Q: What does rev-vdW-DF2 give for Ru4BiP (P4mm) (remark: doubtful: it includes the strain energy of another functional's geometry)?
A: The enthalpy of formation is 0.25 eV/atom.

Task: estimate the PBE result for NbP (I41md).
Answer: mean atomic volume 16.1 Å^3/atom

Task: estimate the r2SCAN+rVV10 result for Al2H3P3O9 (P63/m).
Answer: mean atomic volume 10.9 Å^3/atom
As measured, Al2H3P3O9 (P63/m) has a volume of 11.26 Å³/atom (291 K, diffraction).

Task: estimate the vdW-DF-cx result for 4H-carborundum (relaxed from P63mc polymorph 1).
Answer: mean atomic volume 10.6 Å^3/atom
Experiment gives SiC (51-layer polytype, R3m) a volume of 10.34 Å³/atom (diffraction).

Q: What does PET-OMAD-S (machine-learned potential) give for an ultrathin sheet of GaHO$_{2}$ (remark: without LO-TO splitting)?
A: The highest phonon wavenumber at q = 0 (without LO–TO splitting) is 1339 1/cm.

Task: estimate the r2SCAN+SOC result for zinc-blende cadmium(II) telluride (F$\bar{4}$3m) (ε_[111] = +0.5%, uniaxial).
Answer: mean atomic volume 35.3 Å^3/atom
Experiment gives unstrained CdTe (F-43m) a volume of 34.01 Å³/atom (diffraction).

Q: What does PBEsol give for molybdenum (Im$\bar{3}$m)?
A: The bulk modulus B$_{0}$ is 278 GPa.
Experimentally, it has a bulk modulus of 272.5 GPa (bcc).

Task: estimate the WC result for TiZrHfN$_{3}$ (P3m1).
Answer: electronic DOS in a window of about ±0.2 eV centered on the Fermi energy 0.329 states/eV per atom

Q: What does r²SCAN give for a sheet of Hf4TiSe10 (-1% biaxial strain in its plane)?
A: The average distance from each atom to its closest neighbor is 2.626 Å, the z$_{max}$ − z$_{min}$ of the atomic positions is 3.186 Å, the smallest first-neighbour distance of hafnium is 2.631 Å and the maximum first-shell bond length around hafnium is 2.671 Å.

Q: What does r2SCAN+D3(BJ)+SOC give for ZrW$_{2}$N$_{3}$ (P3m1) (remark: doubtful: it includes the strain energy of another functional's geometry)?
A: The enthalpy of formation is -0.45 eV/atom.

Q: What does GW (G₀W₀@PBE) give for wurtzite beryllium selenide (P6$_{3}$mc) (ε$_{biax}$ = -3% in the (0001) plane)?
A: The computed direct gap E$_{g}$,dir is 5.260 eV.
Experiment gives unstrained BeSe (zincblende, F-43m) a smallest direct gap of 5.5 eV (direct gap at zone centre).

Q: What does PBE0 give for Mg2TiO4 (P-3m1) (on the lattice of Mg2SiO4)?
A: The computed bandgap energy is 6.94 eV.

Q: What does PBE give for ordered GaAs$_{0.6}$Sb$_{0.4}$ (R3m) (ε$_{biax}$ = -1% in the (0001) plane)?
A: The ε$_{zz}$ (z normal to the (0001) plane) is 0.452 %.

Task: estimate the PBEsol result for ordered Hf$_{0.25}$Ti$_{0.75}$O$_{2}$ (P2) (ε$_{biax}$ = +2% in the (001) plane).
Answer: orientationally averaged effective hole mass (harmonic average) 1.685 m_e, elastic strain energy 8.201 meV per atom and average in-plane stress (tensile positive) 6.286 GPa

Q: What does r2SCAN+rVV10 give for TaSi$_{5}$C$_{6}$ (P3m1) (ε$_{biax}$ = +1% in the (0001) plane)?
A: The electronic DOS in a window of about ±0.4 eV centered on the Fermi energy is 0.151 states/eV per atom.

Task: estimate the MACE-MPA-0 (machine-learned potential) result for Ta5NbN6 (R3) (remark: doubtful: it relaxed to a cell whose proportions differ from the given one's by over 8%; without LO-TO splitting).
Answer: highest phonon wavenumber at q = 0 (without LO–TO splitting) 447 1/cm

Q: What does PBE give for Sn3SiO8 (R-3)?
A: The bulk modulus B$_{0}$ is 212 GPa.

Q: What does PBE give for Al$_{8}$Ga$_{8}$Fe$_{7}$Ti$_{6}$ (Fm$\bar{3}$m)?
A: The net spin moment is 0.13 μ_B/atom.

Task: estimate the revTPSS result for cubic sodium tetrathioantimonate.
Answer: mean atomic volume 23.0 Å^3/atom
In experiments on Na3SbS4 (P-421c), the volume is 23.39 Å³/atom (diffraction).

Task: estimate the PBEsol result for Pt$_{6}$Si$_{2}$Ge (P$\bar{6}$) ([0001]–[11$\bar{2}$0] shear strain: +3.6%).
Answer: average distance from each atom to its closest neighbor 2.455 Å, smallest first-neighbour distance of germanium 2.421 Å and maximum first-shell bond length around germanium 2.423 Å

Q: What does PBE give for W3MoO12 (I4mm) (+2% uniaxial strain along [110]) (remark: doubtful: the gap is so narrow that the bands may be inverted)?
A: The orientationally averaged effective hole mass (harmonic average) is 1.637 m_e.

Task: estimate the PBE result for a sheet of GeSSe (remark: doubtful: the gap is so narrow that the bands may be crossed or inverted).
Answer: computed direct gap E$_{g}$,dir 0.379 eV

Q: What does r2SCAN+D3(BJ) give for Si$_{2}$O$_{3}$H$_{2}$ (R$\bar{3}$) (ε_[0001] = +1.2%, uniaxial)?
A: The unit cell dimension a is 8.833 Å, the length of lattice vector c is 14.94 Å, the density is 2.095 g/cc, the average distance from each atom to its closest neighbor is 1.526 Å, the smallest first-neighbour distance of silicon is 1.452 Å and the maximum first-shell bond length around silicon is 1.625 Å.
In the lab, unstrained Si2O3H2 (R-3) shows a density of 1.88 g/cm³ (293 K). In the lab, unstrained Si2O3H2 (R-3) shows a = 9.131, c = 15.357 Å (diffraction).

Q: What does PBE+U give for Si2N2O (Imm2)?
A: The conduction-band effective mass is 0.55 m_e.